Computed values

Laves phase RbBi₂, substitutional cesium impurity at the rubidium site (Cs_Rb), 1 out of 8 by GGA-PBE (remark: doubtful) => density of states within about 0.4 eV of the Fermi energy 0.454 states/eV per atom
1T-NbSe₂ by rSCAN => density of states within about 0.4 eV of the Fermi energy 0.522 states/eV per atom
orthorhombic ordered NbAs₀.₅P₀.₅ [Imm2], substitutional selenium impurity at the arsenic site (Se_As), 20% Se doping by revPBE => density of states within about 0.4 eV of the Fermi energy 0.276 states/eV per atom
monoclinic intermetallic NaSn₂ [C2/m] by r2SCAN+SOC => density of states within about 0.4 eV of the Fermi energy 0.126 states/eV per atom
tetragonal intermetallic CoCu [P4/mmm] by LDA => density of states within about 0.4 eV of the Fermi energy 1.081 states/eV per atom, spin polarisation of the electronic states near the Fermi level -64.22 %, Hill shear modulus 72.18 GPa, Young's modulus (Voigt–Reuss–Hill average) 195.2 GPa, largest on-site spin moment 1.513 μB, νH 0.352
L10 NiFe by GGA-PBEsol => density of states within about 0.4 eV of the Fermi energy 0.799 states/eV per atom, spin polarisation of the electronic states near the Fermi level -25.62 %, largest on-site spin moment 2.548 μB; vs measured: NiFe (alloy, Fm-3m): ordered moment = 2.6 μB (for Fe, neutron diffuse scattering)
cubic PbGe (lead germanide) [F4̄3m], substitutional bismuth impurity at the lead site (Bi_Pb), 6.25% Bi doping by GGA-PBE => density of states within about 0.4 eV of the Fermi energy 0.209 states/eV per atom
TiVSi4 [F222] by WC => density of states within about 0.4 eV of the Fermi energy 0.356 states/eV per atom
Ge5SnSiC5 [Pm] by GGA-PBEsol => density of states within about 0.4 eV of the Fermi energy 0.142 states/eV per atom
L12 YIn₃, neutral yttrium vacancy (V_Y), 32-atom supercell by WC => density of states within about 0.4 eV of the Fermi energy 0.468 states/eV per atom
hexagonal Ta₃WN₄ (tantalum tungsten nitride) [P6̄m2] by LAK => density of states within about 0.4 eV of the Fermi energy 0.259 states/eV per atom
InLiO [P4/mmm] by rev-vdW-DF2 => density of states within about 0.4 eV of the Fermi energy 0.160 states/eV per atom